## MgCu₂SiS₄ (space group I4̄2m)
r2SCAN results
volume: 18.7 Å³/atom
experiment: MgCu2SiS4 (Pmn21): volume 18.83 Å³/atom (293 K, diffraction)

## Nb₂V₂C₃N (space group R3̄m)
r2SCAN results
volume: 10.0 Å³/atom

## FeH₃ (space group Pm3̄m)
PBEsol results
volume: 4.3 Å³/atom

## α-W, uniaxial strain ∥ [111]: -0.75%
r2SCAN results
volume: 15.9 Å³/atom
experiment: unstrained W (Im-3m): volume 15.85 Å³/atom (298 K, diffraction)

## Sr2CaO2I2 (space group C2/m)
MACE-MPA-0 (machine-learned potential) results
volume: 27.8 Å³/atom

## ZrClI₃ (space group P6₃mc)
PET-OMAD-S+D3(BJ) (machine-learned potential) results
volume: 38.4 Å³/atom

## LaCuZn2Si (space group Imm2)
r2SCAN results
volume: 18.2 Å³/atom

## Ga4AlP5 (space group R3m), +2.4% biaxial strain in the (0001) plane
PET-OMAD-S+D3(BJ) (machine-learned potential) results
volume: 20.3 Å³/atom

## IrGe (space group Pnma), pressurized to 12 GPa
PET-OMAD-S (machine-learned potential) results
volume: 14.5 Å³/atom
experiment: IrGe (Pnma) at ambient pressure: volume 15.37 Å³/atom (diffraction)

## Pb₄HgTe₅ (space group I4/mmm), -2% equibiaxial strain in (001)
r2SCAN results
volume: 32.8 Å³/atom

## MgGeSbAs (space group P1)
MACE-MPA-0 (machine-learned potential) results
volume: 28.8 Å³/atom

## AgC₆F₅ (space group Cmcm)
r2SCAN+D3(BJ) results
volume: 12.5 Å³/atom
experiment: volume 13.15 Å³/atom (173 K, diffraction)